First-principles data

Q: What does PBE+D3(BJ) give for NbSTe [#160]?
A: The cell volume per atom is 22.0 Å³ per atom.

Q: What does PET-OMat-S (machine-learned potential) give for C4Si2Ta3Ti3 [#156] (+0.8% biaxial strain in the (0001) plane)?
A: The cell volume per atom is 12.7 Å³ per atom.

Q: What does DFT (LDA) give for KLaSn2O6 [I-42m]?
A: The cell volume per atom is 12.8 Å³ per atom.

Task: estimate the MACE-MPA-0 (machine-learned potential) result for O6RuSnSr2 [#123].
Answer: cell volume per atom 13.3 Å³ per atom

Q: What does DFT-PBE give for Mn2NH [R-3m]?
A: The cell volume per atom is 7.6 Å³ per atom.

Q: What does DFT-PBEsol give for In [#166]?
A: The cell volume per atom is 25.7 Å³ per atom.
Measurements on In (I4/mmm) find a volume of 25.49 Å³/atom (diffraction).

Task: estimate the PET-OMat-S (machine-learned potential) result for N6Sc5Y [#12].
Answer: cell volume per atom 12.1 Å³ per atom

Task: estimate the MACE-MPA-0 (machine-learned potential) result for Mo5B2Si [I4/mcm] (-2.4% biaxial strain in the (001) plane).
Answer: cell volume per atom 12.3 Å³ per atom
In the lab, unstrained Mo5B2Si (I4/mcm) shows a volume of 12.47 Å³/atom (diffraction).

Q: What does PET-MAD-S 1.6 (machine-learned potential) give for Ge2HfO6Zr [#25]?
A: The cell volume per atom is 13.9 Å³ per atom.

Q: What does SevenNet-0 (machine-learned potential) give for MoTe4Ti [#123] (+1.5% biaxial strain in the (001) plane)?
A: The cell volume per atom is 26.1 Å³ per atom.

Q: What does DFT-PBEsol give for C3Hf3SnTa [#156] (at 6 GPa)?
A: The cell volume per atom is 15.9 Å³ per atom.

Task: estimate the GFN1-xTB (tight binding) result for zinc-blende GaAs [F-43m].
Answer: cell volume per atom 24.1 Å³ per atom
Measurements on it find a volume of 22.59 Å³/atom (diffraction).